Simulation summary

We ran r2SCANh on RbSc(SeO₃)₂ (No. 186) and found that its lattice constant a is 5.605 Å and its lattice constant c is 12.269 Å. As measured, it has a = 5.593, c = 12.233 Å (298 K, diffraction).